We ran r2SCAN+rVV10 on Ti3Mo2 [R-3m] (remark: doubtful: it includes the strain energy of another functional's geometry) and found that its formation energy is -0.11 eV per atom.

We ran EAM (force field) on Pd₇Co₂ [P3̄1m] (remark: without LO-TO splitting) and found that its highest zone-center phonon frequency is 224 cm⁻¹.

We ran r2SCAN meta-GGA on SrLi₂O₂ [P3̄m1] and found that its volume is 12.0 Å³ per atom.

When In₂AgCuBa₄O₈ [I4/mmm] is calculated with BLYP (remark: doubtful: it includes the strain energy of another functional's geometry), the formation energy is -1.73 eV per atom.

When ZnCdMg₂S₄ [Cm] is calculated with DFT (PBEsol), the volume is 22.1 Å³ per atom.

We ran HSE06 hybrid DFT on Li3PSe4 [Pmn21] (-0.8% biaxial strain in the (010) plane) and found that its lattice constant a is 8.121 Å, its lattice constant b is 6.981 Å, its lattice constant c is 6.492 Å, its density is 3.318 g/cm³, its mean distance to the nearest neighbour is 2.318 Å and its shortest distance from P to its first shell of neighbours is 2.203 Å.

We ran GW (G0W0@HSE06) on SiGe₅O₁₂ [Cm] (at 6 GPa) and found that its calculated smallest direct gap is 7.355 eV.

We ran rVV10 on C23H12F3NO6Te4 [P-1] and found that its formation energy is -0.28 eV per atom.

We ran rVV10 on C16H12N8O2 [P-1] and found that its lowest optical phonon at the zone centre (negative if imaginary) is 56.65 cm⁻¹.

When GdYO4 [Cm] is calculated with HSE06 hybrid DFT, the largest spin moment on one atom is 6.842 μB.

When BiSnIn₂Zr₁₂ [Fm3̄] is calculated with PET-MAD-S 1.6 (machine-learned potential), the bulk modulus is 94 GPa.

When Cr₃Hf₄C₂N₅ [R3m] is calculated with DFT-LDA, the density of states within about 0.4 eV of the Fermi level is 0.464 states/eV per atom, the spin polarisation near the Fermi level is 32.23 % and the largest spin moment on one atom is 2.211 μB.

When Ga9In3N2 [P-3m1] is calculated with HSE06 hybrid DFT, the volume is 18.6 Å³ per atom.

We ran DFT (PBEsol) on CsS₃ [P1̄] and found that its volume is 30.1 Å³ per atom. In experiments on CsS3 (P-1), the volume is 30.64 Å³/atom (diffraction).

We ran DFT (PBEsol) on YbRuO3 [Pnma] (remark: doubtful) and found that its density of states within about 0.4 eV of the Fermi level is 1.935 states/eV per atom and its spin polarisation near the Fermi level is -58.74 %.

We ran r2SCAN meta-GGA on SnReTeS₂Se [Cm] (+3% biaxial strain in the (010) plane) and found that its longest distance from S to its first shell of neighbours is 2.584 Å and its strain normal to the (010) plane is -0.719 %.

We ran DFT (PBEsol) on Al₄Co₄NbTaTi₂ [Cm] (-3% biaxial strain in the (001) plane) and found that its volume is 13.3 Å³ per atom.

When AgCuNi₈ [P4/m] is calculated with PBEsol+DMFT, the largest lasting moment of a d shell in the paramagnet is 0.347 μB, the largest instantaneous moment of a d shell is 1.027 μB and the mass enhancement of the quasiparticles is 2.454.

We ran DFT (PBEsol) on In₄PdCa [Cmcm] and found that its formation energy is -0.48 eV per atom.

When V₂Ti₂C₃ [C2/m] is calculated with GFN1-xTB (tight binding), the volume is 10.0 Å³ per atom.

When Mn₂Mg₂S₃Te [R3m] is calculated with revM11, the net magnetic moment is 1.25 μB per atom.

When C₄H₁₂Br₄CuN₂ [C2/c] is calculated with r2SCAN+D3(BJ), the calculated band gap is 0.97 eV.

We ran rev-vdW-DF2+SOC on InCu₂U₂ [P4/mbm] (remark: not the ground state) and found that its density of states within about 0.2 eV of the Fermi level is 2.067 states/eV per atom, its largest spin moment on one atom is 2.297 μB and its largest orbital moment on one atom, in size is 1.375 μB.

We ran DFT (PBEsol) on SrCs₂Se₂O₈ [R3̄m] and found that its volume is 17.6 Å³ per atom.